rhombohedral Ga4PBi2Sb (R3m) was studied in DFT-r2SCAN, where its mass per unit volume equals 6.267 g cm⁻³, its average nearest-neighbour interatomic distance equals 2.578 angstrom, its lattice parameter along the a axis equals 4.297 angstrom, its unit-cell parameter c equals 42.23 angstrom and its mean distance d_avg of the 4 nearest atoms from the Bi site equals 2.696 angstrom.
Within DFT-r2SCAN, alpha-cadmium sulphate (Pmn21) is found to have a θ_D from elastic constants of 363.6 K.
Within DFT-r2SCAN, rhombohedral In3GaP3Sb (R3m) (under uniaxial strain of -1.5% in the [1-100] direction) is found to have a softest optical mode frequency at q = 0 (negative if unstable) of 39.57 1/cm.
Within MACE-MPA-0 (machine-learned potential), orthorhombic RuB2 (ruthenium diboride) (Pmmn) (-0.5% (100) biaxial strain) is found to have a mean atomic volume of 8.8 Å3/atom. Measurements on unstrained RuB2 (Pmmn) find a volume of 8.97 Å³/atom (diffraction).
Within DFT (LDA), WC-type molybdenum mononitride (sheared by +1.2% between the [11-20] and [0001] axes) is found to have a calculated energy gap of 0.00 eV. Measurements on unstrained MoN (P63mc) find a band gap of 0 eV (a metal, no gap).
Within evGW0@r2SCAN, monoclinic InAlTe2 (Cm) is found to have a calculated minimum direct band gap of 1.064 eV.
Within DFT-r2SCAN, tetragonal Rb2AgIrCl6 (I4/m) is found to have a bulk modulus B of 35 GPa.
tetragonal NbPt2Cu (P4/mmm) was studied in DFT-PBEsol (remark: without LO-TO splitting), where its highest optical phonon frequency at Γ equals 194 1/cm.